DFT results

## spinel ZnSc2S4
DD-r2SCANH with spin-orbit coupling results
calculated bandgap: 1.82 eV
lab value: band gap = 2.07 eV (powder, diffuse reflectance)

## monoclinic LuIrO4 (P21/c)
DFT (r2SCAN) results
average volume per atom: 12.2 Å³ per atom

## orthorhombic ScGa5As (Cmcm)
DFT (r2SCAN) results
calculated density: 5.49 g/cm^3
E_compound − E_competing phases: 75 meV per atom
atomisation energy per atom: 3.39 eV per atom
N(EF): 0.27 per eV per atom

## ZnAl3O5 (P63mc)
DFT (r2SCAN) results
magnetization M: 0.00 Bohr magnetons per atom

## cubic Mg3MnNi4 (Im-3m)
DFT (r2SCAN) results
site magnetic moment (max.): 3.77 μ_B
magnetization: 0.60 T
absolute spin polarisation at the Fermi level: 4 %
ferromagnetic stabilization energy relative to the lowest competing magnetic order: 49.7 meV per magnetic atom

## tetragonal V2RuAg (P4/mmm)
DFT (r2SCAN) results
site magnetic moment (max.): 1.66 μ_B
magnetization: 0.00 T
absolute spin polarisation at the Fermi level: 0.00 %
ferromagnetic stabilization energy relative to the lowest competing magnetic order: -17 meV per magnetic atom

## La3Zr5Ta2 (P2/m)
DFT (r2SCAN) results
magnetization M: 0.00 Bohr magnetons per atom

## Mg3Al3N5 (P21/c)
hybrid DFT (HSE06) results
magnetization M: 0.00 Bohr magnetons per atom

## Pd3Pb (Pm-3m)
DFT (r2SCAN) results
calculated density: 12.96 g/cm^3
E_compound − E_competing phases: -64 meV per atom
atomisation energy per atom: 4.10 eV per atom
N(EF): 0.17 per eV per atom
lab value: density = 13.32 g/cm³ (zvyagintsevite)

## monoclinic Ta3Te5 (P21/m)
DFT (r2SCAN) results
E_form: -0.38 eV per atom

## ZnTi2GeS6 (Cm)
DFT (r2SCAN) results
average volume per atom: 20.6 Å³ per atom

## monoclinic Rb2Fe2O3 (Cm), start: HSE06
DFT (HSE06) results
energy gap Eg of the HSE06 starting point for one-shot GW: 2.81 eV